| Crystal | Symmetry | Case | measured | Functional | Remark | Result |
|---|---|---|---|---|---|---|
| ZrVN$_{2}$ (zirconium vanadium nitride) | Pmmn | - | - | PET-OMat-S (machine-learned potential) | - | Voigt–Reuss–Hill shear modulus 130.4 GPa; Hill-averaged Young's modulus 332.1 GPa; isotropic Poisson ratio (VRH) 0.273; polycrystalline longitudinal elastic wave velocity v$_{l}$ 7.826 km/s; transverse elastic wave velocity in the polycrystal 4.372 km/s; Debye temperature (elastic) 664.8 K |
| C15 ZrFe$_{2}$ | Fd$\bar{3}$m | - | saturation moment per atom = 1.153 μB (single crystal, 4.2 K, saturation magnetization) | PBEsol | - | magnetic moment 1.02 μB/atom |
| BaSrZr$_{2}$O$_{6}$ (barium strontium zirconium oxide) | Fm$\bar{3}$m | pressure: 16 GPa | - | vdW-DF | - | harmonic mean of the directional hole effective masses 1.177 m_0 |
| InGa2Al3Sb6 | P31m | -3.6% uniaxial strain along [0001], other dimensions held | - | PBE | doubtful: the gap is so narrow that the bands may be inverted | average electron effective mass 0.09 m_0 |
| AgInPCl | P3m1 | +4.5% biaxial strain parallel to (10$\bar{1}$0), zero out-of-plane strain | - | PBE | - | min. optical phonon freq. at Γ (imag. as negative) 33.72 1/cm |
| LaYCr$_{2}$O$_{6}$ (lanthanum yttrium chromium oxide) | P4/mmm | - | - | SevenNet-0 (machine-learned potential) | not the ground state | elastic stiffness constant C$_{44}$ 50.53 GPa |
| intermetallic PtAu$_{4}$ | Im$\bar{3}$m | - | - | PBEsol | - | calculated energy gap 0.00 eV |
| MgTlH$_{3}$ (magnesium thallium hydride) | Pm$\bar{3}$m | ε$_{biax}$ = +3% in the (110) plane | - | PET-OMAD-S (machine-learned potential) | - | cell volume per atom 13.0 A^3/atom |